Computed values

WZ AlAs | PBE+D3(BJ) | volume 23 Å³/atom [experiment: AlAs (F-43m): volume 22.67 Å³/atom (diffraction)]
Be2NiCo (space group Fm-3m) | MACE-MPA-0 (machine-learned potential) | lowest optical phonon at the zone centre (negative if imaginary) 226.4 cm⁻¹
ordered NaCl0.5Br0.5 (space group R-3m), ε_biax = +2% in the (10-10) plane, all other strains zero | PBE0@PBE | calculated smallest direct gap 5.926 eV
SrSnO2 (space group R3m) | DFT (PBE) (remark: doubtful) | electron effective mass 0.60 m_e
Fe4PtNi3 (space group Cmmm) | DFT (PBEsol) | density of states within about 0.2 eV of the Fermi level 0.643 states/eV per atom | spin polarisation near the Fermi level -47.06 % | largest spin moment on one atom 2.691 μB
SnSi2Ge3 (space group Imm2) | GFN1-xTB (tight binding) | elastic Debye temperature 315.5 K
CrCuSeTe (space group P3m1) | DFT (PBEsol) | density of states within about 0.2 eV of the Fermi level 0.269 states/eV per atom | mean Fermi velocity 3.368 10⁵ m/s | spin polarisation near the Fermi level 66.37 % | largest spin moment on one atom 2.927 μB
Mn3NiF8 (space group P2/m) | PBE+U | largest spin moment on one atom 4.660 μB